Calculated properties

r2SCAN+rVV10 run on Ga2GeS (I-42d, no. 122) finished: magnetic moment per atom = 0.00 μB/atom
r2SCAN+rVV10 run on HgWO4 (C2/c) finished: average volume per atom = 13.3 Å3/atom; vs experiment: volume = 13.47 Å³/atom (295 K, diffraction)
the study of doping limits (r2SCAN, against HSE06's band edges) run on Sr2SnO4 (distrontium stannate) (P4_2/ncm, no. 138) finished: n-type doping limit (E_CBM − E_F) = 0.17 eV, p-type Fermi level limit above E_v = 0.95 eV
r2SCAN+rVV10 run on Cs2MgTiO4 (Pca2_1, no. 29) finished: calculated energy band gap = 5.10 eV
DFT-r2SCAN run on KZnH3 (P2_12_12_1, no. 19) finished: average volume per atom = 15.8 Å3/atom
r2SCAN+rVV10 run on Tl2Sc4O7 (C2/m, no. 12) finished: average volume per atom = 14.0 Å3/atom
r2SCAN+rVV10 run on Ge4Se (Cmcm, no. 63) finished: calculated density = 5.19 g cm⁻³, E_hull (compound itself excluded from the hull) = 37 meV per atom, cohesive energy per atom = 3.85 eV atom⁻¹, density of states at the Fermi level = 0.02 per eV per atom
DFT-r2SCAN run on CaZr2O4(131) (Cmcm, no. 63) finished: surface formation energy = 1.09 J m-2
r2SCAN+U run on Zn4Fe2O7 (C2/m, no. 12) finished: calculated density = 3.81 g cm⁻³, E_hull (compound itself excluded from the hull) = 170 meV per atom
r2SCAN+rVV10 run on Na4TeO5(011) (P-1, no. 2) finished: surface formation energy = 0.89 J m-2
DFT-r2SCAN run on CuSc15O24(0001) (R-3, no. 148) finished: surface formation energy = 1.17 J m-2
DFT (LDA) run on HoErOsB6 (Pbam) finished: modulus of elasticity in shear = 218 GPa, modulus of elasticity = 502 GPa
DFT-HSE06 run on Ag3ReO4Se (P2_13, no. 198) finished: calculated minimum vertical gap between the valence and conduction bands = 2.02 eV, calculated band gap with SOC = 1.90 eV
DFT-r2SCAN run on Nb10Ge7 (P-31m, no. 162) finished: modulus of elasticity in shear = 97 GPa, modulus of elasticity = 247 GPa
r2SCAN+rVV10 run on SrIr2P2 (P3221) finished: magnetic moment per atom = 0.00 μB/atom
DFT-r2SCAN run on La2FeB10 (Pbam, no. 55) finished: calculated density = 5.37 g cm⁻³, E_hull (compound itself excluded from the hull) = -1 meV per atom, cohesive energy per atom = 6.31 eV atom⁻¹, density of states at the Fermi level = 0.17 per eV per atom
r2SCAN+rVV10 run on HoErOs4 (P6_3mc, no. 186) (remark: 4f moments left out) finished: magnetic moment per atom = 0.00 μB/atom
DFT-r2SCAN run on NbV3O10 (P2_1, no. 4) finished: E_hull (compound itself excluded from the hull) = 26 meV per atom
DFT-r2SCAN run on V5ReSi2 (P-4m2, no. 115) finished: formation energy = -0.59 eV atom⁻¹
DFT-PBEsol run on KPd4CdB2 (I-42m, no. 121) finished: formation energy = -0.07 eV atom⁻¹
DFT-r2SCAN run on Rb2SnP2(010) (Ibam, no. 72) finished: ionization energy = 2.84 eV
band alignment in G0W0 (on r2SCAN's bands) run on Sr3Nb2O8(01-15) (R-3m, no. 166) (remark: about 0.8 eV more on a face of like energy; the crystal distorts in a learned potential) finished: G₀W₀ ionization energy (IE) of the lowest-energy facet = 7.94 eV, electron affinity χ of the lowest-energy surface from G_0W_0 = 1.44 eV
DFT-r2SCAN run on TiNiRh2(111) (P4/mmm, no. 123) finished: surface formation energy = 2.35 J m-2
DFT-r2SCAN run on BeCN2 (Pbcm, no. 57) finished: calculated density = 2.13 g cm⁻³, cohesive energy per atom = 5.76 eV atom⁻¹